crystal; symmetry; method; volume [Å³ per atom]; lab value
CdO; Fm-3m; vdW-DF3-opt2; 13.1; volume = 12.95 Å³/atom (diffraction)